NaAgO in F4̄3m by r2SCAN => V/N 14.6 Å^3/atom [experiment: NaAgO (I-4m2): volume 17.37 Å³/atom (diffraction)]
Ti₃N₂P₂ in P2₁/m by PBEsol (remark: without LO-TO splitting) => ω_max(Γ) 763 cm^-1